hafnium-doped zinc blende Al0.67Sc0.33N, 18.8% of cation sites, with vacancy compensation on 6.25% of cation sites, unstressed, disorder represented by a single Al20Sc16Hf9N48 quasirandom cell / DFT (r2SCAN) (remark: not checked against measurements) / lattice constant a: 4.670 Å
180° (010) wall between ferroelectric domains of Pca21 orthorhombic Hf0.875Ti0.125O2, Pbca-type wall with reversal of the tetragonal pattern, polar layer facing polar layer, one random supercell of 168 sites / r2SCAN+rVV10 / lattice constant a (of a single domain): 5.211 Å / lattice constant b (of a single domain): 4.979 Å / lattice constant c (of a single domain): 5.015 Å
Ti/C co-substituted wurtzite Al0.75Sc0.25N (8.33% of cation sites Ti, 8.33% of anion sites C), unstressed, disorder represented by a single Al32Sc12Ti4C4N44 quasirandom cell / DFT (LDA) (remark: not checked against measurements) / lattice constant a: 3.246 Å / lattice constant c: 4.881 Å
Al0.75Sc0.25N in the NaCl (B1) structure containing 12.5% indium on the metal sites, unstressed, disorder represented by a single Al30Sc12In6N48 quasirandom cell / DFT (LDA) (remark: not checked against measurements) / lattice constant a: 4.222 Å
Mg/Zr co-substituted wurtzite Al0.75Sc0.25N with cation-site fractions of 8.33% Mg and 8.33% Zr, unstressed, disorder represented by a single Al28Sc12Zr4Mg4N48 quasirandom cell / DFT-PBEsol (remark: not checked against measurements) / lattice constant a: 3.311 Å / lattice constant c: 4.961 Å
NaSi6 in Cmcm, orthorhombic, c > b > a / DFT (r2SCAN) / lattice constant a: 4.067 Å / lattice constant b: 10.612 Å / lattice constant c: 12.356 Å; vs observed: a = 4.081, b = 10.579, c = 12.275 Å (on the paper's own axes)
NiTaTe2 in Pmna, orthorhombic, axis convention c < b < a / DFT (r2SCAN) (remark: without dispersion, so weakly bound layers or chains may lie too far apart) / lattice constant a: 7.919 Å / lattice constant b: 7.642 Å / lattice constant c: 6.282 Å
wurtzite AlN doped with 33.3% Gd on the cation sites, (0001) film, biaxial strain ε = +3%, one quasi-random cation arrangement in an Al32Gd16N48 cell / DFT (LDA) (remark: not checked against measurements) / lattice constant a: 3.427 Å / lattice constant c: 5.012 Å
cubic zinc-blende AlN with 25% of the cations substituted by Sc, unstressed, disorder represented by a single Al36Sc12N48 quasirandom cell / r2SCAN+rVV10 / lattice constant a: 4.490 Å
superlattice of alternating (001) layers of rock-salt MgO and BeO, 3:1 cation-layer sequence, relaxed to zero stress, P21, apc ≤ bpc / DFT-PBEsol (remark: not checked against measurements; functionals give different space groups) / lattice constant a: 4.238 Å / lattice constant b: 4.244 Å / lattice constant c: 4.018 Å / volume per formula unit: 18.07 Å³ / largest deviation of a cell angle from 90°: 0.7 degrees
GaN in the flat-layer P6_3/mmc-type hexagonal structure (planarity imposed), 33.3% of cation sites occupied by Y, epitaxially strained to the (0001) plane of the wurtzite phase at -3% biaxial strain, single Ga32Y16N48 SQS / DFT-PBEsol (remark: not checked against measurements) / lattice constant a: 3.295 Å / lattice constant c: 5.886 Å
AlN with dual cation substitution by Mg (4.17%) and Sn (4.17%) in the layered-hexagonal (h-BN-type) phase, layers held planar, unstressed, disorder represented by a single Al44Mg2Sn2N48 quasirandom cell / DFT (r2SCAN) (remark: not checked against measurements) / lattice constant a: 3.318 Å / lattice constant c: 4.193 Å
Pb5Ba3 in Cmcm, orthorhombic, c > a > b / DFT (r2SCAN) / lattice constant a: 11.304 Å / lattice constant b: 9.237 Å / lattice constant c: 11.458 Å; vs observed: a = 11.154, b = 9.053, c = 11.38 Å (diffraction, on the paper's own axes)
Ti-alloyed polar Pca2₁ HfO2 with Ti on 6.25% of cation sites, unstressed, disorder represented by a single Hf30Ti2O64 quasirandom cell / r2SCAN+rVV10 (remark: not checked against measurements) / lattice constant a: 5.222 Å / lattice constant b: 4.999 Å / lattice constant c: 5.030 Å
Ga0.75Sc0.25N in the flat-layer P6_3/mmc-type hexagonal structure (planarity imposed), 2.08% of cation sites occupied by La, unstressed, disorder represented by a single Ga35Sc12LaN48 quasirandom cell / DFT-PBEsol (remark: not checked against measurements) / lattice constant a: 3.439 Å / lattice constant c: 4.585 Å
(110)-oriented TiO2/ZrO2 superlattice in the rutile structure, 1 and 1 cation planes in turn, stress-free, space group Pc, the ideal rutile cell's axes a ≤ b / DFT-PBEsol (remark: not checked against measurements) / lattice constant a: 4.755 Å / lattice constant b: 4.755 Å / lattice constant c: 3.125 Å / volume per formula unit: 35.32 Å³ / largest deviation of a cell angle from 90°: 1.4 degrees
polar orthorhombic (Pca21) ZrO2 with La on 3.12% of the cation sites and Nb on 3.12% of the cation sites, stress-free, one quasi-random Zr30LaNbO64 cell / DFT-PBEsol (remark: not checked against measurements) / lattice constant a: 5.269 Å / lattice constant b: 5.067 Å / lattice constant c: 5.087 Å
GaN in the NaCl (B1) structure containing 4.17% neodymium on the metal sites, unstressed, disorder represented by a single Ga46Nd2N48 quasirandom cell / DFT-PBEsol (remark: not checked against measurements) / lattice constant a: 4.276 Å
AlTi2C in P63/mmc, hexagonal / DFT (r2SCAN) / lattice constant a: 3.057 Å / lattice constant c: 13.713 Å
tin-alloyed rutile TiO2 containing 4 Sn in place of Ti per 8 formula units, one special quasirandom structure, stress-free, monoclinic Cm, axes of the ideal rutile cell ordered a ≤ b / r2SCAN+rVV10 (remark: not checked against measurements) / lattice constant a: 4.675 Å / lattice constant b: 4.675 Å / lattice constant c: 3.079 Å / volume per formula unit: 33.64 Å³ / largest deviation of a cell angle from 90°: 0.3 degrees
layered hexagonal (held flat) AlN with In on 16.7% of the cation sites, clamped to the wurtzite phase's (0001) plane at -3% biaxial strain, one quasi-random Al40In8N48 cell / DFT (r2SCAN) (remark: not checked against measurements) / lattice constant a: 3.081 Å / lattice constant c: 5.571 Å
Be/O co-substituted wurtzite Al0.67Sc0.33N (8.33% of cation sites Be, 8.33% of anion sites O), unstressed, disorder represented by a single Al28Sc16Be4N44O4 quasirandom cell / DFT (LDA) (remark: not checked against measurements) / lattice constant a: 3.237 Å / lattice constant c: 4.860 Å
CaPtSn in Pnma, axes b < a < c / DFT (r2SCAN) / lattice constant a: 7.351 Å / lattice constant b: 4.605 Å / lattice constant c: 7.933 Å
wurtzite GaN with Mg on 16.7% of the cation sites and Zr on 16.7% of the cation sites, (0001) film at +2% biaxial strain, one quasi-random Ga32Mg8Zr8N48 cell / DFT-PBEsol (remark: not checked against measurements) / lattice constant a: 3.355 Å / lattice constant c: 5.115 Å